DFT results

According to r2SCAN meta-GGA, Pt2Zr [Pnma] has an interband part of Im ε(ω) at a photon energy of 3 eV of 19 and an interband part of Im ε(ω) at a photon energy of 5 eV of 16.
At the r2SCAN+U level, Cl6KLi2U [C2/c] shows a net spin moment of 0.3 Bohr magnetons per atom.
At the r2SCAN meta-GGA level, PdPt3Si4 [Pm] shows a real part ε_1 of the complex permittivity for 633 nm light of 7.8 and an imaginary dielectric function ε_2(633 nm) of 14.
According to r2SCAN meta-GGA, AsCoSc2 [Amm2] has a Sc 3d partial density of states at the Fermi level per eV per Sc atom of 0.23, a Co 3d partial density of states at the Fermi level per eV per Co atom of 0.35, an As 4s partial density of states at the Fermi level per eV per As atom of 0.004 and an As 4p partial density of states at the Fermi level per eV per As atom of 0.12.
According to r2SCAN+rVV10 shifted to the HSE06 gap, C10H11NO2 [P-1] has a 589 nm refractive index along an indicatrix axis inclined at 25° to b of 1.56, a refractive index n at 33° from [100] (λ = 589 nm) of 1.95 and a refractive index n for 589 nm light polarised almost normal to the a–b plane of 2.04.
According to r2SCAN meta-GGA, RhSn4 [I4_1/acd] (remark: metallic, and in good metals electrons carry most of the heat) has a K/G of 2.06, a P-wave velocity V_P of 3.84 km/s, a shear wave velocity of 2.09 km/s, a v_m of 2.33 km/s, a θ_Debye of 243 K and a minimum lattice thermal conductivity of 0.55 W/m·K. When RhSn4 (P3121) is measured, the Debye temperature is 270 K (single crystal, calorimetric, low-temperature specific heat).
At the r2SCAN+U level, CuO6Pt2Rh [Cmmm] shows a reflection dip wavelength λ_dip of 700 nm and a dip reflectivity R_dip of 29 %.
According to r2SCAN+rVV10, F2O6P2Pt [P-3] has a m_e* in the ab plane of 9.9 m_0 and an electron mass parallel to the c-axis of 15 m_0.
At the r2SCAN meta-GGA level, Ag3Ga5Mg4 [P-1] shows an electronic density of states at the Fermi level N(E_F) of 0.28 per eV per atom.
At the r2SCAN+U level, AsNaO5Pu [C2/c] shows a magnetisation μ_0M of 0.38 T.
According to r2SCAN meta-GGA, AuCa5Zn4 [P4/mmm] has a worst-axis ρ_0λ of 13.1 ×10⁻¹⁶ Ω m².
At the HSE06 hybrid DFT level, Cr4MgS8 [F-43m] shows a calculated energy gap for one spin direction of 2.72 eV.
At the r2SCAN+rVV10 level, Ag2Br2HgSe [Cmc2_1] shows a mean atomic volume of 26 Å3/atom.
According to r2SCAN meta-GGA, PdRu [P4/nmm] has a reflection dip wavelength λ_dip of 410 nm and a dip reflectivity R_dip of 73 %.
According to r2SCAN meta-GGA, ordered Hf0.25Zr0.75Fe [P4/mmm] has a mean atomic volume of 16 Å3/atom.
At the HSE06 hybrid DFT level, Br3FMnTl2 [Immm] shows a calculated minimum direct energy gap of 2.77 eV and a calculated SOC-corrected band gap of 2.49 eV.